Computed values

| compound | symmetry | system | experiment | method | remark | result |
|---|---|---|---|---|---|---|
| tetragonal CoNi₃Ga₄Ge₄ (cobalt nickel gallium germanide) | I4̄2m, No. 121 | - | - | r²SCAN | - | density of states within about 0.4 eV of the Fermi level 0.459 states/eV per atom; highest zone-centre vibration of the computed cell 268.9 cm⁻¹; energy of mixing from CoGaGe and NiGaGe in the P4/nmm structure 14.26 meV/atom |
| MgTa2O6 | P42/mnm | +1.6% uniaxial strain along [110], other dimensions held | - | r²SCAN | - | lowest optical phonon at the zone centre (negative if imaginary) -32.70 cm⁻¹ |
| cubic intermetallic Ni₂In | Fd3̄m, No. 227 | using the Cu₂In cell parameters | - | HISS | - | net magnetic moment 0.4 μB per atom |
| orthorhombic Rb₂PdCl₃Br | Amm2, No. 38 | - | - | PET-MAD-S 1.6+D3(BJ) (machine-learned potential) | - | volume 32 Å³ per atom |
| PtAu3 | C2/m | -1.2% biaxial strain in the (001) plane | - | SevenNet-l3i5 (machine-learned potential) | - | lowest optical phonon at the zone centre (negative if imaginary) 56.87 cm⁻¹ |
| YFeC | P4/nmm | - | - | HSE | - | volume 15 Å³ per atom |
| tetragonal intermetallic Sc₃CoIn₂ | P4/mmm, No. 123 | -1.2% equibiaxial strain in (110) | - | r²SCAN | - | volume 20 Å³ per atom |
| NiAu3 | I4/mmm | - | - | GGA-PBEsol | - | resistivity times mean free path, ρλ (along c) 8.798 10⁻¹⁶ Ω m²; energy relative to the P4/mmm structure 34.56 meV/atom |
| tetragonal Ag₅SnSb (silver tin antimonide) | P4/mmm, No. 123 | - | - | PET-OMat-S (machine-learned potential) | doubtful: it relaxed to a cell whose proportions differ from the given one's by over 8% | elastic constant C44 25.98 GPa; Poisson's ratio (Hill average) 0.404; longitudinal speed of sound in a polycrystal 3.160 km/s; transverse speed of sound in a polycrystal 1.270 km/s; elastic Debye temperature 154.2 K |
| hexagonal intermetallic Ba₂AgCuBi₂ | P6̄m2, No. 187 | - | - | rev-vdW-DF2 | without LO-TO splitting | highest zone-center phonon frequency 137 cm⁻¹ |
| tetragonal intermetallic TaVNbRu | P4mm, No. 99 | using the TaVMoRu cell parameters | - | r²SCAN | - | density of states within about 0.2 eV of the Fermi level 0.587 states/eV per atom; mean Fermi velocity 4.500 10⁵ m/s |
| beta1-Cu3Al | Fm-3m | +1.5% uniaxial strain along [111] | - | BLYP | - | lowest optical phonon at the zone centre (negative if imaginary) 123.6 cm⁻¹ |
| orthorhombic PbTi₂SnO₆ (lead titanium tin oxide) | Amm2, No. 38 | - | - | r²SCAN | doubtful | mean electron effective mass 1.32 electron masses |
| D022 TaAl₃ | - | -0.5% equibiaxial strain in (100) | - | PET-OMat-S (machine-learned potential) | without LO-TO splitting | highest zone-center phonon frequency 350 cm⁻¹ |
| tetragonal Ca₂RuRhGe₂ (calcium ruthenium rhodium germanide) | P4̄m2, No. 115 | - | - | PET-OMat-S (machine-learned potential) | - | shear modulus (Hill average) 38.92 GPa; Young's modulus (Hill average) 96.98 GPa; elastic constant C11 146.3 GPa; elastic constant C12 49.48 GPa; elastic constant C13 37.87 GPa; elastic constant C33 70.57 GPa |
| tetragonal intermetallic AgCuBi | I4mm, No. 107 | - | - | GGA-PBEsol | - | density 10.94 g/cm³; mean distance to the nearest neighbour 2.770 Å; lattice constant a 3.335 Å; lattice constant c 10.39 Å; mean distance from the Bi site to its 14 nearest neighbours 3.174 Å |
| RuPt4 | R-3m | - | - | r²SCAN | - | density of states within about 0.2 eV of the Fermi level 1.327 states/eV per atom |
| hexagonal CsAlSi (cesium aluminum silicide) | P6̄m2, No. 187 | - | - | WC | doubtful: the gap is so narrow that the bands may be crossed or inverted | calculated smallest direct gap 0.638 eV |
| orthorhombic SrSiO₃ | P2₁2₁2₁, No. 19 | - | - | DFT-LDA | doubtful | hole mass (harmonic mean over directions) 3.751 m_e |
| monoclinic Mg₂NbN₃ (magnesium niobium nitride) | C2/c, No. 15 | - | - | PET-OMAD-S (machine-learned potential) | - | volume 12 Å³ per atom |
| trigonal K₃LuNb₂O₈ (potassium lutetium niobium oxide) | P3̄m1, No. 164 | - | - | r2SCAN+D3(BJ)-ATM | - | formation energy -2.9 eV per atom |
| tetragonal intermetallic ZrIrGa₅ | P4/mmm, No. 123 | - | - | HSE | - | formation energy -0.6 eV per atom |
| tetragonal ScIr₂NiB (scandium iridium nickel boride) | P4/mmm, No. 123 | - | - | HSE | - | calculated band gap 0.0 eV |
| orthorhombic intermetallic Mg₄Al | Immm, No. 71 | - | - | r²SCAN | - | lowest optical phonon at the zone centre (negative if imaginary) 99.10 cm⁻¹ |
| α-Ti | P63/mmc | +1.5% biaxial strain in the (10-10) plane | unstrained Ti (P63/mmc): plasma energy 2.52 eV (Drude fit by eye to infrared optical constants) | GGA-PBEsol | - | density of states within about 0.2 eV of the Fermi level 1.169 states/eV per atom; mean Fermi velocity 2.652 10⁵ m/s; Drude plasma energy (mean over directions) 3.842 eV; resistivity times mean free path, ρλ (mean over directions) 11.45 10⁻¹⁶ Ω m²; energy relative to the unstrained cell 4.333 meV/atom; mean in-plane stress, positive in tension 2.682 GPa |
| HfSnO4 | Cmmm | - | - | GGA-PBEsol | - | bulk modulus 209 GPa |
| triclinic Cs₂SeSO₅ | P1, No. 1 | - | - | GGA-PBEsol | doubtful: the cell and its end members may not have kept one structure | energy of mixing from Cs2Se2O5 and Cs2S2O5 in the P1 structure -0.667 meV/atom |
| V3Al | P4/mmm | - | - | TM | - | density of states within about 0.4 eV of the Fermi level 0.869 states/eV per atom |
| orthorhombic Ga₃NSb₂ | F222, No. 22 | - | - | SG4 | - | density of states within about 0.4 eV of the Fermi level 0.293 states/eV per atom |
| NbVB2 | Pmc21 | - | - | GGA-PBEsol | - | bulk modulus 279 GPa |
| triclinic InBrCl₂ | P1, No. 1 | - | - | r2SCAN+D3(BJ) | - | volume 28 Å³ per atom |
| orthorhombic Ba₄SbCl₅ | Immm, No. 71 | - | - | DFT-LDA | - | mean electron effective mass 0.42 electron masses |